DFT results

crystal, space group, theory, result, experiment
MnP, Fm-3m, r²SCAN, calculated energy gap 0.00 eV, "MnP (Pnma): band gap 0 eV (a metal, no gap)"
LiF (lithium fluoride), P63/mmc, r²SCAN, mass density 2.70 g/cm^3; E_compound − E_competing phases 45 meV per atom; energy of cohesion 4.35 eV atom⁻¹, "LiF (Fm-3m): cohesive energy 204 kcal/mol (six-coordinate structure); LiF (NaCl type, Fm-3m): density 2.64 g/cm³"
Be2CoS3, I-4m2, r²SCAN, net magnetic moment μ 0.00 μB per atom, -
cobalt iron oxide CoFe3O6, C2, r²SCAN+U, formation energy from the elements -1.54 eV atom⁻¹, -